r2SCAN0 run on eskolaite (Cr2O3) finished: single-crystal elastic constant C33 = 393 GPa, single-crystal elastic constant C44 = 172 GPa, single-crystal elastic constant C66 = 122 GPa [lab value: C33 = 362 GPa (single crystal), C44 = 159 GPa (eskolaite, 298 K)]